Calculated properties

Formula	Symmetry	Case	Functional	Result	experimental value
intermetallic NbVMo4	Cmmm, orthorhombic	-	GGA-PBEsol	bulk modulus 250 GPa	-
EuOH	R-3m, rhombohedral	under biaxial strain of -4.5% in the (0001) plane	HSE06 hybrid DFT	calculated E_gap 2.51 eV	-
HgAg2I4 (mercury silver iodide)	I-42m, tetragonal	-	HSE06 hybrid DFT	mean atomic volume 40.0 Å³ per atom	HgAg2I4 (I-4): volume 36.01 Å³/atom (diffraction)
intermetallic ScZr4Al	Cmmm, orthorhombic	-	PET-MAD-S 1.6 (machine-learned potential)	mean atomic volume 22.1 Å³ per atom	-
C15 NbCo2	Fd-3m, cubic	-	GGA-PBEsol	density of states within about 0.2 eV of the Fermi energy 1.573 states/eV per atom	-
LuSc2InN4	P4/mmm	-	PET-MAD-S 1.6 (machine-learned potential)	frequency of the lowest Γ-point optical mode (negative values denote imaginary frequencies) 129.9 cm-1	-
Y3LuGa2B2 (yttrium lutetium gallium boride)	Cm, monoclinic	-	r2SCAN meta-GGA	enthalpy of formation -0.42 eV per atom	-
NiWF6 (nickel tungsten fluoride)	R-3, rhombohedral	-	HSE06 hybrid DFT	mean atomic volume 13.7 Å³ per atom	-